First-principles data

r2SCAN+rVV10 gives cubic Co<sub>2</sub>MnSi(211)/monoclinic La<sub>2</sub>SiO<sub>5</sub>(10-1) a shortest film–substrate distance of 1.82 Å and an interfacial dipole of 1.35 eV.
r²SCAN predicts that Re<sub>2</sub>TaTi (space group Fm-3m) has a net magnetization of 0.00 μB/atom.
r2SCAN+rVV10 with HSE06 band edges predicts that cubic PbSe(100) on a cubic ZrO<sub>2</sub>(111) substrate has an E<sub>v</sub>(PbSe) - E<sub>v</sub>(ZrO<sub>2</sub>) of 2.87 eV and an E<sub>c</sub>(PbSe) - E<sub>c</sub>(ZrO<sub>2</sub>) of -1.81 eV.
r2SCAN+rVV10 with HSE06 band edges predicts that cubic Mg<sub>2</sub>Ge(111) on a tetragonal CaO<sub>2</sub>(001) substrate has an E<sub>v</sub>(Mg<sub>2</sub>Ge) - E<sub>v</sub>(CaO<sub>2</sub>) of 3.52 eV and an E<sub>c</sub>(Mg<sub>2</sub>Ge) - E<sub>c</sub>(CaO<sub>2</sub>) of -1.17 eV.
r2SCAN+rVV10 gives tetragonal CrO<sub>2</sub>(100)/tetragonal WSi<sub>2</sub>(001) a work of separation W<sub>sep</sub> of 3.48 J m⁻², a shortest film–substrate distance of 1.63 Å and a contact potential difference (CPD) of 1.79 eV.
r2SCAN+rVV10 with HSE06 band edges gives rhombohedral MgPSe<sub>3</sub>(0001) on a cubic SnTe(100) substrate an E<sub>v</sub>(MgPSe<sub>3</sub>) - E<sub>v</sub>(SnTe) of -2.42 eV and an E<sub>c</sub>(MgPSe<sub>3</sub>) - E<sub>c</sub>(SnTe) of 0.327 eV.
r2SCAN+rVV10 with HSE06 band edges predicts that tetragonal ZrSiO<sub>4</sub>(110) on a tetragonal RbN<sub>3</sub>(101) substrate has an E<sub>v</sub>(ZrSiO<sub>4</sub>) - E<sub>v</sub>(RbN<sub>3</sub>) of -1.59 eV and an E<sub>c</sub>(ZrSiO<sub>4</sub>) - E<sub>c</sub>(RbN<sub>3</sub>) of -0.659 eV.
HSE06 + SOC predicts that the junction between In<sub>x</sub>Ga<sub>1−x</sub>As (x = 0.375) and In<sub>x</sub>Al<sub>1−x</sub>P (x = 0.375), (001) orientation, at the in-plane lattice constant of In<sub>0.125</sub>Ga<sub>0.875</sub>As has an E<sub>c</sub>(In<sub>0.375</sub>Al<sub>0.625</sub>P) - E<sub>c</sub>(In<sub>0.375</sub>Ga<sub>0.625</sub>As) of 0.408 eV, an E<sub>v</sub>(In<sub>0.375</sub>Ga<sub>0.625</sub>As) - E<sub>v</sub>(In<sub>0.375</sub>Al<sub>0.625</sub>P) of 0.840 eV, a calculated energy gap of In<sub>0.375</sub>Ga<sub>0.625</sub>As of 0.792 eV and a calculated energy gap of In<sub>0.375</sub>Al<sub>0.625</sub>P of 2.04 eV.
HSE06 + SOC predicts that the junction between In<sub>x</sub>Ga<sub>1−x</sub>As (x = 0.8125) and In<sub>x</sub>Ga<sub>1−x</sub>As (x = 0.25), (001) orientation, at the in-plane lattice constant of InP has an E<sub>c</sub>(In<sub>0.25</sub>Ga<sub>0.75</sub>As) - E<sub>c</sub>(In<sub>0.8125</sub>Ga<sub>0.1875</sub>As) of 0.187 eV, an E<sub>v</sub>(In<sub>0.8125</sub>Ga<sub>0.1875</sub>As) - E<sub>v</sub>(In<sub>0.25</sub>Ga<sub>0.75</sub>As) of 0.000515 eV, a calculated energy gap of In<sub>0.8125</sub>Ga<sub>0.1875</sub>As of 0.421 eV and a calculated energy gap of In<sub>0.25</sub>Ga<sub>0.75</sub>As of 0.609 eV.
r2SCAN+rVV10 with HSE06 band edges gives cubic ScF<sub>3</sub>(110) on a rhombohedral RhF<sub>3</sub>(10-14) substrate an E<sub>v</sub>(ScF<sub>3</sub>) - E<sub>v</sub>(RhF<sub>3</sub>) of -2.84 eV and an E<sub>c</sub>(ScF<sub>3</sub>) - E<sub>c</sub>(RhF<sub>3</sub>) of 2.75 eV.
r2SCAN+rVV10 predicts that Fm-3m LiBr(110) on P-4m2 Ga2AsP(100) [zincblende (110)], fit 3 has a work of separation W<sub>sep</sub> of 0.740 J m⁻², a shortest film–substrate distance of 2.62 Å and an interfacial dipole of -0.807 eV.
r2SCAN+rVV10 gives Pt<sub>3</sub>Ge<sub>2</sub> (space group Cmcm) a W<sub>ad</sub> on Cu(001) (r²SCAN+rVV10) of 2.90 J m⁻² and a ratio of work of adhesion to work of cohesion for the interface with Cu(001) (DFT, r2SCAN+rVV10) of 0.71.
r²SCAN gives Pt<sub>3</sub>Ti in contact with HfO<sub>2</sub> (remark: a learned potential made the glass; this method failed a lab check: effective work function on HfO₂) an effective work function of the metal on the dielectric of 4.58 eV.
r2SCAN+rVV10 gives cubic KCl(100)/rhombohedral IrF<sub>3</sub>(10-11) a work of separation W<sub>sep</sub> of 0.879 J m⁻², a shortest film–substrate distance of 2.26 Å and an interfacial dipole of -1.64 eV.
r2SCAN+rVV10 predicts that cubic CsCl(110)/orthorhombic CsPbBr<sub>3</sub>(010), fit 2 has a work of separation W<sub>sep</sub> of 0.307 J m⁻², a shortest film–substrate distance of 2.91 Å and an interfacial dipole of -1.29 eV.
As measured, Al2O3 (R-3c) has a formation enthalpy of -1675.3 kJ/mol (α-corundum, 298 K) and a cohesive energy of 6.342 eV per atom (hexagonal, 0 K). the RPA on formation and cohesion (on r2SCAN's orbitals) predicts that alpha-Al<sub>2</sub>O<sub>3</sub> has a RPA energy of formation ΔE<sub>f</sub> of -3.41 eV/atom and a cohesive energy E<sub>coh</sub> from ACFDT-RPA of 6.17 eV/atom.
r2SCAN+rVV10 with HSE06 band edges gives a cubic TmAu(100)/TiO<sub>2</sub>(100) [P4<sub>2</sub>/mnm] stack (remark: this method failed a lab check: a barrier's change between two metals on one substrate; 4f levels left out) a Φ<sub>Bn</sub> of 0.456 eV and a Φ<sub>Bp</sub> of 2.92 eV.
r2SCAN+rVV10 with HSE06 band edges predicts that monoclinic MgWO<sub>4</sub>(11-1) on a monoclinic ZrO<sub>2</sub>(11-1) substrate, fit 2 has an E<sub>v</sub>(MgWO<sub>4</sub>) - E<sub>v</sub>(ZrO<sub>2</sub>) of -0.868 eV and an E<sub>c</sub>(MgWO<sub>4</sub>) - E<sub>c</sub>(ZrO<sub>2</sub>) of -1.26 eV.
vdW-DF-cx gives Mg<sub>2</sub>Sc<sub>2</sub>N (space group R-3m) a net magnetization of 0.00 μB/atom.
r2SCAN+rVV10 with HSE06 band edges predicts that Fm-3m RbCl(110) on I-42d CuGaS2(110) has an E<sub>v</sub>(RbCl) - E<sub>v</sub>(CuGaS<sub>2</sub>) of -2.82 eV and an E<sub>c</sub>(RbCl) - E<sub>c</sub>(CuGaS<sub>2</sub>) of 1.29 eV.
r²SCAN predicts that WV<sub>2</sub>TaB<sub>2</sub> (space group Amm2) has a cell volume per atom of 11.7 Å³ per atom.
r2SCAN+rVV10 gives W(100) [Im-3m]/cubic YSb(100) a work of separation W<sub>sep</sub> of 3.68 J m⁻², a shortest film–substrate distance of 2.88 Å and a contact potential difference (CPD) of 0.448 eV.
r²SCAN predicts that Ag<sub>2</sub>SrF<sub>8</sub> (space group I422) has a shear elastic modulus of 11 GPa and a tensile modulus of 30 GPa.
r2SCAN+rVV10 with HSE06 band edges predicts that cubic MgO(100) on a tetragonal PbTiO<sub>3</sub>(210) substrate has an E<sub>v</sub>(MgO) - E<sub>v</sub>(PbTiO<sub>3</sub>) of -1.25 eV and an E<sub>c</sub>(MgO) - E<sub>c</sub>(PbTiO<sub>3</sub>) of 2.59 eV.
r2SCAN+rVV10 gives tetragonal In(001)/tetragonal ZnF<sub>2</sub>(100) (remark: this method failed a lab check: work of separation) a work of separation W<sub>sep</sub> of 0.304 J m⁻².
r2SCAN+rVV10 with HSE06 band edges predicts that a cubic NbIr<sub>3</sub>(110)/cubic BAs(110) stack (remark: this method failed a lab check: a barrier's change between two metals on one substrate) has a Φ<sub>Bn</sub> of 1.25 eV and a Φ<sub>Bp</sub> of 0.502 eV.
r2SCAN+rVV10 predicts that I41/amd MoB(001) on I4/mmm SnF4(001), fit 2 (remark: this method failed a lab check: work of separation) has a work of separation W<sub>sep</sub> of 0.451 J m⁻².
r2SCAN+rVV10 gives cubic SrF<sub>2</sub>(110)/cubic AlAs(110) a work of separation W<sub>sep</sub> of 1.10 J m⁻², a shortest film–substrate distance of 1.81 Å and an interfacial dipole of -3.27 eV.
r2SCAN+rVV10 predicts that tetragonal In(101)/rhombohedral B<sub>6</sub>P(0001) has a shortest film–substrate distance of 2.33 Å and an interfacial dipole of -0.820 eV.
r2SCAN+rVV10 with HSE06 band edges predicts that tetragonal WO<sub>3</sub>(001) on a tetragonal CaWO<sub>4</sub>(001) substrate has an E<sub>v</sub>(WO<sub>3</sub>) - E<sub>v</sub>(CaWO<sub>4</sub>) of -0.750 eV and an E<sub>c</sub>(WO<sub>3</sub>) - E<sub>c</sub>(CaWO<sub>4</sub>) of -4.67 eV.
Experiment gives SiO2 (P42/mnm) an optical gap of 8.75 eV (single crystal, 290 K, optical absorption threshold). HSE06 predicts that α-cristobalite SiO<sub>2</sub> (space group P4<sub>1</sub>2<sub>1</sub>2) has a calculated minimum direct energy gap of 7.50 eV.
r2SCAN with HSE06 band edges gives a Zn/ZnS(110) stack (remark: this method failed a lab check: a barrier's change between two contacts on one III–V crystal; this method failed a lab check: a barrier's change between two nitrides or other such compounds on Si or Ge) a Φ<sub>Bn</sub> of 1.30 eV and a Φ<sub>Bp</sub> of 2.05 eV.